DFT results

## Ru2Al3, (001)-oriented slab, thickness ≈ 14 Å, Ti substituted for the outermost Al
DFT-PBE results
magnetic moment: 0.1 μB per atom

## rhombohedral ordered GaP0.2As0.8 (R3m), (11-20) facet, slab thickness = 4.0 Å
DFT (LDA) results
remark: doubtful: it includes the strain energy of another functional's geometry
surface energy σ: 0.7 J/m2

## monoclinic Bi2TiMoO8 (C2), neutral missing bismuth atom (site 2 of 2), 24 atoms per supercell
DFT-PBE results
remark: doubtful
cell spin magnetic moment: 0.405 Bohr magnetons
largest on-site spin moment: 0.048 Bohr magnetons

## cubic HgFeAl4S8 (F-43m), neutral missing sulfur atom (next to 3 Al and 1 Hg), 28-atom simulation cell, with respect to the elemental phases
DFT-PBEsol results
ΔEf: 1.5 eV

## TaMoTe3Se, sheet
DFT-PBEsol results
mixing enthalpy ΔH_mix with respect to TaMoTe4 and TaMoSe4 in the same 2D structure: 17.75 meV per atom

## tetragonal thorium orthosilicate (I41/amd)
r²SCAN+D4 results
calculated maximum gap around the Fermi energy: 5.638 eV
calculated occupied-unoccupied gap: 5.638 eV

## orthorhombic GeHfO4 (Cmmm)
PET-OMat-S (machine-learned potential) results
mean atomic volume: 11 Å³/atom
observed: GeHfO4 (I41/a): volume 10.34 Å³/atom (diffraction)

## Cd5S3SeTe (R3m)
DFT-HSE06 results
calculated minimum direct energy gap: 0.701 eV

## cubic lanthanum(III) oxide (Ia-3), lanthanum-site zirconium (site 2 of 2), 1 out of 16
DFT-PBE results
remark: doubtful
energy of substitution: 1.5 eV

## monoclinic TiSnS4 (P2/m)
DFT (LDA) results
density of states N(E) averaged over approximately EF ± 0.2 eV: 0.188 states/eV per atom

## hexagonal Mg2PtSi (P63/mmc), (10-10) facet, slab thickness = 7.4 Å
DFT (LDA) results
surface energy σ: 1.6 J/m2

## orthorhombic ordered Ge0.25Sn0.75O2 (Immm)
MACE-MPA-0 (machine-learned potential) results
mean atomic volume: 12 Å³/atom